DFT results

HSE03 run on AlLaO3 in P-6m2 finished: computed smallest direct gap = 3.325 eV [experiment: AlLaO3 (R-3c): band gap 5.6 eV (single crystal, optical measurement)]